At the r2SCAN+U level, AgCuO2 (No. 10) shows an average volume per atom of 12.6 Å3/atom. In the lab, AgCuO2 (R-3m) shows a volume of 12.39 Å³/atom (diffraction). At the r2SCAN level, LaZn2 (No. 74) shows an average volume per atom of 22.1 Å3/atom. Measurements on it find a volume of 23.00 Å³/atom (diffraction). According to r2SCAN, Cs2CuTaSe4 (No. 70) has an average volume per atom of 34.3 Å3/atom. According to r2SCAN, SrGe(BO3)2 (No. 148) has an average volume per atom of 10.8 Å3/atom.